DFT results

Task: estimate the vdW-DF3-opt2 result for Al3Pt2Y in P6/mmm.
Answer: calculated band gap 0.00 eV

Q: What does r²SCAN give for SbF3 in Cmcm?
A: The maximum phonon frequency at Γ (simulation cell) is 513.5 1/cm.

Task: estimate the HSE06 result for In2Al3P5 in I-4m2.
Answer: calculated direct gap Eg,dir 2.370 eV

Q: What does PBEsol give for Co4Ca2B4ON in Cmmm (remark: without LO-TO splitting)?
A: The ω_max(Γ) is 1202 1/cm.

Task: estimate the N12 result for K2TaNbO6 in Imm2 (+1% biaxial strain in the (010) plane).
Answer: orientationally averaged electronic relative permittivity εr,∞ 5.080 and zero-frequency electronic refractive index (directional average) 2.254
Experiment gives KTa0.5Nb0.5O3 (alloy) a refractive index of 2.275 (film, at 488 nm).

Task: estimate the HSE06 result for Sc2HgSe2Te2 in C2.
Answer: calculated direct gap Eg,dir 2.053 eV

Q: What does rev-vdW-DF2+SOC give for NiIrSrBaO6 in F-43m?
A: The highest spin moment of any atom is 1.621 μ_B and the largest magnitude of the atomic orbital moment μL is 0.108 μ_B.

Task: estimate the r²SCAN result for Ti2HfN2 in Immm.
Answer: a 3.116 Å, unit cell dimension b 4.108 Å, cell parameter along the c axis 9.612 Å, density ρ 8.159 g/cm^3 and mean nearest-neighbor separation 2.098 Å

Task: estimate the r²SCAN+SOC result for InAl3P2SbAs in Amm2.
Answer: E_f -0.45 eV atom⁻¹

Task: estimate the HSE06 result for In3P2N in I-4m2.
Answer: calculated band gap 0.34 eV

Task: estimate the PBEsol result for Ru2YGeSi in I4mm (ε_biax = +3% in the (001) plane, all other strains zero) (remark: doubtful: the average over energy may be far from the value at the Fermi level itself, and can even change the other way).
Answer: N(E) within ~0.2 eV of EF 0.482 states/eV per atom

Task: estimate the PBEsol result for WMnBaO6 in P312 (uniaxially strained by -1% along [11-20]) (remark: without LO-TO splitting).
Answer: ω_max(Γ) 784 1/cm

Q: What does PET-OMat-S (machine-learned potential) give for SnNa2H6 in Fm-3m?
A: The lowest ω_opt(Γ) (< 0 if imaginary) is -385.4 1/cm.

Task: estimate the rVV10 result for Sb2AsS2 in C2/m (at 1 GPa).
Answer: average volume per atom 25.0 Å³/atom
Experiment gives Sb2AsS2 (C2/m) at ambient pressure a volume of 24.04 Å³/atom (diffraction).

Q: What does r²SCAN give for CuLaO2 in C2/m?
A: The modulus of rigidity (Hill average) is 26.44 GPa, the polycrystalline Young's modulus (Hill) is 73.37 GPa, the Poisson's ratio νH in the Hill approximation is 0.388, the longitudinal wave velocity of the polycrystalline aggregate is 5.174 km s⁻¹, the polycrystalline transverse sound velocity is 2.216 km s⁻¹ and the elastic Debye temperature θD is 284.1 K.

Task: estimate the PBEsol result for In3Al2As3Bi2 in R3m.
Answer: average volume per atom 29.6 Å³/atom